Simulation summary

PET-OMat-S (machine-learned potential) predicts that Mn2CoGe in F-43m (-2% biaxial strain in the (001) plane) has a strain energy of 7.225 meV/atom and an average in-plane normal stress (+ tensile, − compressive) of -4.773 GPa.
HSE06 predicts that SrCa3Au4As4 in C2/m (remark: doubtful: it includes the strain energy of another functional's geometry) has an enthalpy of mixing ΔH_mix from the P63/mmc end members SrAuAs and CaAuAs of 3.874 meV/atom.
MACE-MPA-0 (machine-learned potential) predicts that Mn2CoAl in F-43m (ε = +1% along [001], all other strain components zero) (remark: without LO-TO splitting) has an ω_max(Γ) of 272 cm⁻¹.
LDA gives Sr3Li2Mg2P4 in P-3m1 a mean atomic volume of 21.5 Å³ per atom.
GFN1-xTB (tight binding) predicts that Ga6P4AsSb in P3m1 has a K0 of 64 GPa.
PBEsol gives ScHfAuZn in P4mm a calculated density of 11.07 g/cm3, a mean nearest-neighbour distance of 2.858 Å, a cell parameter a of 3.343 Å, a length of lattice vector c of 6.516 Å and an average distance from the Au site to its 8 nearest neighbors of 2.893 Å.
MS2 predicts that YIr2B2C in I4/mmm has an enthalpy of formation of -0.53 eV/atom.
LAK predicts that Li3Nb2BiO9 in P-3m1 has a directionally averaged hole effective mass (harmonic mean) of 1.714 m_0.
HSE06 predicts that SrCdZnSi2 in I-4m2 has an enthalpy of formation of -0.24 eV/atom.
r2SCAN predicts that 2H-carborundum (-3% uniaxial deformation along [0001]) has a strain energy of 17.21 meV/atom and a σ_uniaxial (tensile > 0) of -17.89 GPa.
HSE12 gives Pb3CdSSe3 in Imm2 (under biaxial strain of +1% in the (001) plane, other dimensions fixed) a computed VBM–CBM gap of 1.60 eV.
PBEsol gives CsRbGeCl4 in I4mm a K0 of 21 GPa.
MACE-MPA-0 (machine-learned potential) predicts that yttrium orthoniobate (YNbO4) in C2/m has an enthalpy of formation of -3.20 eV/atom.
TASK predicts that InAl3N2Sb2 in R3m has a computed VBM–CBM gap of 0.00 eV.
r2SCAN gives Ir3Ga in P4/mmm a calculated density of 18.97 g/cm3, a mean nearest-neighbour distance of 2.689 Å, a cell parameter a of 2.755 Å, a length of lattice vector c of 7.456 Å and an average distance from the Ga site to its 12 nearest neighbors of 2.707 Å.
LDA predicts that ordered Cd0.2Hg0.8Se0.2Te0.8 in R3m (ε_biax = +1.5% in the (11-20) plane) has a computed VBM–CBM gap of 0.00 eV.
HSE06 predicts that Rb2NaCdF6 in Fm-3m has a mean atomic volume of 17.0 Å³ per atom.
HSE06 predicts that CdGaSbSe in R3m (-2% biaxial strain in the (0001) plane) has a cell parameter a of 4.248 Å, a length of lattice vector c of 21.60 Å, a calculated density of 5.649 g/cm3, a mean nearest-neighbour distance of 2.551 Å, a shortest bond length from Sb to its first coordination sphere of 2.611 Å and a largest Sb–ligand distance in the first coordination shell of 2.789 Å.
HSE06+D3 gives tetradymite (Te2Bi2S) in R-3m a computed VBM–CBM gap of 0.73 eV. In the lab, it shows a band gap of 0.22 eV (polycrystal, from the Seebeck coefficient against temperature).
PBEsol predicts that SnPtGe in F-43m (remark: without LO-TO splitting) has an ω_max(Γ) of 160 cm⁻¹.
PBEsol+D3(BJ) predicts that wurtzite boron monophosphide (ε_biax = +1% in the (10-10) plane) has a computed VBM–CBM gap of 0.83 eV. In the lab, unstrained BP (F-43m) shows a band gap of 2.1 eV.
HSE06 gives CsCl-type AlCo (remark: doubtful) a computed VBM–CBM gap of 0.00 eV. As measured, it has a band gap of 0 eV (metallic, no gap).
r2SCAN gives InGa2AlP4 in R3m (on the lattice of InGa2AlAs4) a mean nearest-neighbour distance of 2.467 Å and an average distance from the P site to its 4 nearest neighbors of 2.506 Å.
r2SCAN+D3(BJ) gives ordered Ga0.75Al0.25Sb in P3m1 an enthalpy of formation of -0.22 eV/atom.
r2SCAN predicts that KSrCO3F in P-6m2 has an electron band mass of 0.61 m_0.
r2SCAN predicts that AlB2-type BaGa2 in P6/mmm has an electronic density of states near the Fermi level (within about 0.4 eV) of 0.528 states/eV per atom, a free-carrier plasma energy averaged over all directions of 2.965 eV, a Drude plasma frequency for light polarized in the basal plane of 3.423 eV, a c-axis unscreened plasma energy of 1.716 eV, a product of resistivity and electron mean free path, averaged over directions of 25.54 10⁻¹⁶ Ω m² and a basal-plane resistivity scaling figure of merit (ρ0λ) of 19.46 10⁻¹⁶ Ω m².
r2SCAN predicts that ZnInAl in P4/nmm has a K0 of 62 GPa.
MACE-MPA-0 (machine-learned potential) gives In5AlAs2Sb4 in P3m1 a Hill shear modulus of 18.70 GPa, a VRH-averaged elastic modulus E of 49.23 GPa, a C11 of 75.63 GPa, a C12 of 32.21 GPa, a C13 of 26.39 GPa and a C33 of 80.43 GPa.
HSE06 predicts that B2PSb in R3m (+0.5% uniaxial deformation along [0001]) has a computed VBM–CBM gap of 0.87 eV.
mBEEF gives Si4CGe3 in Amm2 (remark: doubtful: it includes the strain energy of another functional's geometry) an enthalpy of formation of 0.24 eV/atom.
r2SCAN predicts that ordered Cd0.8Mg0.2Se in I-4m2 (remark: without LO-TO splitting) has an ω_max(Γ) of 299 cm⁻¹.
OFR2 predicts that RuPtGaGe in F-43m has an electronic density of states near the Fermi level (within about 0.2 eV) of 1.004 states/eV per atom and a mean Fermi speed of 2.988 10⁵ m/s.